When Li$_2$VO$_2$ (P$\bar{3}$m1, #164) is calculated with HSE06, the calculated energy gap is 3.70 eV.

We ran HSE06 on K$_6$AgO$_2$Cl (P4/mmm, #123) and found that its calculated energy gap is 1.84 eV.

When CaZn$_2$N$_2$ (P$\bar{3}$m1, #164) is calculated with HSE06, the calculated energy gap is 1.87 eV. In the lab, it shows a band gap of 1.92 eV (trigonal, isostructural to CaMg2N2, ceramic, 300 K, photoluminescence).

When WSBr$_4$ (P$\bar{1}$, #2) is calculated with PBE, the calculated energy gap is 1.31 eV.

We ran HSE06 on KCdP$_7$ (R3, #146) and found that its calculated energy gap is 2.20 eV.

We ran HSE06 on Rb$_2$CaH$_4$ (I4/mmm, #139) and found that its calculated energy gap is 4.43 eV.

When BaSrS4 (P2/c) is calculated with HSE06, the calculated energy gap is 2.60 eV.

We ran r2SCAN on TaCo (Pm$\bar{3}$m, #221) and found that its calculated energy gap is 0.00 eV.

We ran HSE06 on Ag$_2$BCl$_5$ (P$\bar{1}$, #2) and found that its calculated energy gap is 3.01 eV.

We ran r2SCAN on Ca$_3$LaCu (R$\bar{3}$m, #166) and found that its calculated energy gap is 0.00 eV.

When HBO (R$\bar{3}$c, #167) is calculated with PBE, the calculated energy gap is 6.02 eV.

When K$_2$CuP (Cmcm, #63) is calculated with DD-RSH-CAM with spin-orbit coupling, the calculated energy gap is 2.58 eV.

When Hg$_3$IBr$_5$ (Cmc2$_1$, #36) is calculated with HSE06, the calculated energy gap is 3.08 eV.

When Ca$_2$LaF$_7$ (Imm2, #44) is calculated with HSE06, the calculated energy gap is 8.74 eV.

When NaBa$_4$TlBi$_4$ (I222, #23) is calculated with HSE06, the calculated energy gap is 0.32 eV.

When rock-salt SnSe (Fm-3m) is calculated with HSE06 with spin-orbit coupling, the calculated energy gap is 0.21 eV. Measurements on SnSe (B29, Pnma) find a band gap of 0.88 eV.

We ran r2SCAN on GdAlGeH (P3m1, #156) and found that its calculated energy gap is 0.00 eV.

When Li$_3$Mn$_2$ZnP$_3$ (Imm2, #44) is calculated with r²SCAN+rVV10, the calculated energy gap is 0.71 eV.

We ran HSE06 on Tl$_2$Au$_4$S$_3$ (Pmmn, #59) and found that its calculated energy gap is 1.76 eV. Experimentally, Tl2Au4S3 (phase not stated) has a band gap of 1.63 eV (direct).

When PtPS (C2/c) is calculated with HSE06, the calculated energy gap is 2.56 eV.

When Cs$_2$GaSbBr$_6$ (R$\bar{3}$, #148) is calculated with HSE06, the calculated energy gap is 0.64 eV.

When ScRhBi (P$\bar{6}$2m, #189) is calculated with r2SCAN, the calculated energy gap is 0.00 eV.

When antifluorite K$_2$O is calculated with evGW0, the calculated energy gap is 3.90 eV.

We ran HSE06 on hexagonal barium platinate (BaPtO3) (P63mc) and found that its calculated energy gap is 3.73 eV.

When TlTaSBr$_4$ (C2, #5) is calculated with HSE06, the calculated energy gap is 2.75 eV.

We ran r²SCAN+rVV10 on CsLuSnS$_4$ (R$\bar{3}$, #148) and found that its calculated energy gap is 1.74 eV.

We ran HSE06 on rhombohedral Bi3AlTeCl4 (R-3m, rhombohedral) and found that its calculated energy gap is 1.79 eV.

We ran HSE06 on VIBr (Pca2$_1$, #29) and found that its calculated energy gap is 3.32 eV.

We ran r2SCAN on Pb2PtO6 (Pnnm) (no spin) and found that its calculated energy gap is 0.97 eV.

When BaZr2O5 (C2/m) is calculated with HSE06, the calculated energy gap is 4.66 eV.

We ran r2SCAN on Th2Sb (I4/mcm) and found that its calculated energy gap is 0.00 eV.

We ran r²SCAN+rVV10 on FeNbTe$_2$ (P3m1, #156) and found that its calculated energy gap is 0.00 eV.